Calculated properties

r2SCAN meta-GGA predicts that Hf1 Pt2 Y1 (P2<sub>1</sub>/m) has a mean atomic volume of 20.4 Å^3/atom.
r2SCAN meta-GGA predicts that Mg3Rh5Si2 (P4/mbm) has a mean atomic volume of 14.8 Å^3/atom.
Measurements on Os2 Pr1 Si2 (I4/mmm) find a volume of 17.20 Å³/atom (diffraction). r2SCAN meta-GGA gives Os2 Pr1 Si2 (I4/mmm) a mean atomic volume of 17.6 Å^3/atom.
r2SCAN meta-GGA gives Ag6 Al6 Sc1 (Immm) a mean atomic volume of 17.0 Å^3/atom.